Calculated properties

| Compound | Symmetry | System | Functional | Volume [Å3/atom] | experiment |
|---|---|---|---|---|---|
| K₂BiSbS₂Te₂ | Pm, #6 | m/n superlattice, m = 1, n = 1 | DFT (PBEsol) | 30 | - |
| Ta₃Ag | P4/mmm, #123 | - | DFT (PBEsol) | 17 | - |
| Sc₂Fe₂CoAl | C2/m, #12 | - | DFT (PBEsol) | 14 | - |
| cubic SnTe | - | - | HSE06 hybrid DFT | 32 | volume = 31.45 Å³/atom (diffraction) |
| ZrSnSi2O8 | P2/c | 2 + 2 superlattice | r2SCAN meta-GGA | 10 | - |
| Ti₂SnC MAX phase | - | - | PET-OMat-S (machine-learned potential) | 15 | - |
| Cr3Si-type Mo₃Si | - | - | PET-OMat-S (machine-learned potential) | 15 | volume = 14.61 Å³/atom (diffraction) |
| ordered Cd₀.₅Hg₀.₅CN₂ | R3̄m, #166 | m/n superlattice, m = 2, n = 2 | PET-MAD-S 1.6 (machine-learned potential) | 14 | - |